At the r2SCAN+SOC level, the orthorhombic Mg1 Pd2(001) surface (Pnma) (16.2 Å film) shows a density of states within about 0.2 eV of the Fermi energy of 0.353 states/eV per atom.
At the rev-vdW-DF2 level, the (0001) surface of MnIr2Al4 (R-3m) (20.1 Å film) shows a workfunction of 4.32 eV.
According to optB86b-vdW, a slab cut parallel to the (110) plane of Ag1 Ni2 Si1 (about 8 Å thick (on the ordered crystal's own axes)) has a density of states within about 0.2 eV of the Fermi energy of 0.490 states/eV per atom.
According to DFT-LDA, the cubic Cu1 In1 Sn1(110) surface (F-43m) (13.4 Å film) has a density of states within about 0.2 eV of the Fermi energy of 0.348 states/eV per atom.
When Y2O3 (C2/m) is measured, a = 13.892, b = 3.494, c = 8.614 Å (synchrotron powder XRD, on the paper's own axes). At the r²SCAN level, B-type Y2O3 shows a lattice parameter along the a axis of 13.95 Å, a length of lattice vector b of 3.490 Å, a lattice constant c of 8.614 Å and a lattice angle β of the conventional cell of 100.2 degrees.
According to DFT-LDA, Hf on the Pu site in orthorhombic B4 Pu1 Ru1 (Cmmm) (1 in 4) (remark: not the ground state) has a density of states within about 0.4 eV of the Fermi energy of 0.745 states/eV per atom, a spin polarization ratio near the Fermi energy of 61.87 %, a M_tot per cell of 13.19 Bohr magnetons and a maximum local spin moment of 4.015 Bohr magnetons.
At the GGA-PBEsol level, cubic As3 Ti4 (I-43d) shows a density of states within about 0.4 eV of the Fermi energy of 0.783 states/eV per atom.
At the DFT-LDA level, the tetragonal Cu2 Ga1 Ti3(101) surface (P4/mmm) (10.8 Å film) shows a density of states within about 0.2 eV of the Fermi energy of 1.331 states/eV per atom.
According to rev-vdW-DF2, the monoclinic C2 Si1 Ta1(010) surface (Cm) (8.1 Å film) has a density of states within about 0.2 eV of the Fermi energy of 0.406 states/eV per atom.
According to GGA-PBEsol, the tetragonal Cr1 Ta2(001) surface (I4/mmm) (4.8 Å film) has a workfunction of 3.87 eV.
According to SOGGA, a neutral vacancy on the Sc sublattice (next to 12 Fe, 1 Sc and 3 Ti) in rhombohedral Fe8 Sc3 Ti1 (R3m) (36-atom cell) (remark: doubtful) has a density of states within about 0.4 eV of the Fermi energy of 0.917 states/eV per atom, a spin polarization ratio near the Fermi energy of -4.98 %, a M_tot per cell of 34.66 Bohr magnetons and a maximum local spin moment of 1.878 Bohr magnetons.
At the HSE level, Sn on the As site in chalcopyrite MgSiAs2 (I-42d) (1 in 32) shows a lattice parameter along the a axis of 5.938 Å, a lattice constant c of 10.73 Å, an average bond length at the dopant site (4 nearest neighbors) of 2.685 Å and an atomic volume change ΔΩ/Ω0 of 0.947 %.
According to GGA-PBEsol, tetragonal Hf2 Mo1 Ru1 (P4/mmm) (remark: without LO-TO splitting) has an ω_max(Γ) of 207 cm⁻¹.
According to HSEsol, the monoclinic Ge1 O6 Ti2(110) surface (C2/c) (7.7 Å film) (remark: doubtful: it includes the strain energy of another functional's geometry) has a γ_surf of 0.27 J m⁻².
According to r²SCAN, the rhombohedral Mg2 Pb3 S4 Se1(11-20) surface (R-3m) (8.0 Å film) (remark: doubtful: the cells may differ in a second way, such as a distortion that only some of them made, so their differences needn't come from the stated change) has an ionization energy of 5.22 eV.
At the HSE level, the monoclinic Al1 O3 V1(100) surface (P21/m) (4.9 Å film) (remark: not the ground state) shows an E_vac − E_CBM of 3.65 eV.